{"formula": "InCdRbI4Br2", "sg": "C2", "xc": "HSE06 hybrid DFT", "lattice constant a [Å]": 7.321, "lattice constant b [Å]": 13.18, "lattice constant c [Å]": 8.097, "density [g/cm³]": 4.178, "mean distance to the nearest neighbour [Å]": 2.900, "β of the conventional cell [°]": 94.27}
{"formula": "Hg2Zn3S5", "sg": "R3m", "xc": "DFT (PBEsol)", "volume [Å³/atom]": 21.6}
{"formula": "B2 MnPd", "sg": "Pm-3m", "xc": "OFR2", "remark": "not the ground state", "density of states within about 0.2 eV of the Fermi level [states/eV per atom]": 0.523, "spin polarisation near the Fermi level [%]": -49.54, "largest spin moment on one atom [μB]": 3.993, "measured": "MnPd (CuAuI type, P4/mmm): ordered moment 4.4 μB (for Mn, 298 K, neutron diffraction)"}
{"formula": "WMn3O6", "sg": "R-3", "xc": "LDA+SOC", "remark": "not the ground state", "largest spin moment on one atom [μB]": 4.325, "largest orbital moment on one atom, in size [μB]": 0.034, "measured": "WMn3O6 (Ni3TeO6-type, R3): ordered moment 4.2 μB (for Mn, 5 K, neutron powder diffraction)"}
{"formula": "Pd4RuFe5", "sg": "Cmmm", "case": "-3% (100) biaxial strain, out-of-plane dimension fixed", "xc": "PBEsol+DMFT", "largest lasting moment of a d shell in the paramagnet [μB]": 2.519, "largest instantaneous moment of a d shell [μB]": 2.751}
{"formula": "Ga4Ba3Ge2", "sg": "C2/m", "case": "(001)-plane biaxial strain: +1.5%", "xc": "r2SCAN meta-GGA", "remark": "doubtful", "shortest distance from Ba to its first shell of neighbours [Å]": 3.555}
{"formula": "Zr2CrRh", "sg": "Cmmm", "xc": "MACE-MPA-0 (machine-learned potential)", "lowest optical phonon at the zone centre (negative if imaginary) [cm⁻¹]": 84.32}
{"formula": "FeRh5", "sg": "P4/mmm", "xc": "HSE03", "net magnetic moment [μB/atom]": 0.00}